When BaCu2SnS4 (trigonal P31) is measured, the electronic permittivity is 4.8 (film, spectroscopic ellipsometry). BaCu₂SnS₄ (copper barium tin sulfide) [P3₁21] was studied in r2SCAN meta-GGA, where its high-frequency dielectric constant ε∞ (r2SCAN) equals 7.86. Er₃CuGa₂Al₃ [P6̄2m] was studied in r2SCAN meta-GGA, where its mean atomic volume equals 19.1 A^3/atom.